First-principles data

Calculations on LiIr (P-6m2) with r2SCAN yield a mean atomic volume of 13.2 Å3/atom. When it is measured, the volume is 13.36 Å³/atom (diffraction).
Calculations on half-Heusler lithium zinc phosphide with HISS yield a calculated Eg (HISS) of 2.20 eV and an offset of the lowest direct gap above the band gap calculated with HISS of 0.64 eV. Experimentally, LiZnP (F-43m) has a band gap of 2.04 eV (direct).
With r2SCAN, we obtain for barium zinc fluoride (I4_1/a, no. 88) a net spin moment of 0.00 μ_B/atom.
Calculations on Fe5Mn3Ti2Sc2 (P-6m2, no. 187) with r2SCAN yield a density ρ of 6.02 g/cm³, an E_compound − E_competing phases of 59 meV per atom, a cohesive energy of the solid of 4.33 eV per atom and a density of states at the Fermi level of 0.57 per eV per atom.